Simulation summary

1. K₂Zn(SeO₃)₂ in No. 166: r²SCAN per-atom electron population of the occupied K(3p) states 6.0, occupied K 3p band centre relative to the VBM -11.70 eV, per-atom electron population of the occupied Zn(3d) states 10, occupied Zn 3d band centre relative to the VBM -4.01 eV, per-atom electron population of the occupied Se(4p) states 2.2, occupied Se 4p band centre relative to the VBM -4.55 eV
2. YInO₃ in No. 185: GW (G0W0 from r2SCAN) calculated minimum direct band gap 4.34 eV, quasiparticle residue at the top of the valence band 0.76, quasiparticle renormalization factor Z at the CBM 0.83, calculated band gap with SOC 4.00 eV, calculated minimum direct band gap with spin-orbit coupling 4.32 eV [measured: band gap = 3.8 eV (powder, diffuse reflectance edge)]
3. Ti₂ZnIn₂ in No. 65: r²SCAN net magnetization 0.00 μB/atom
4. Y₄As₃P in No. 65: r²SCAN per-atom electron population of the occupied Y(4d) states 1.9, per-atom electron population of the occupied As(4s) states 1.5, barycentre of the filled part of the As 4s band referenced to the Fermi energy -10.33 eV, per-atom electron population of the occupied As(4p) states 4.0, barycentre of the filled part of the As 4p band referenced to the Fermi energy -2.23 eV, per-atom electron population of the occupied P(3p) states 4.0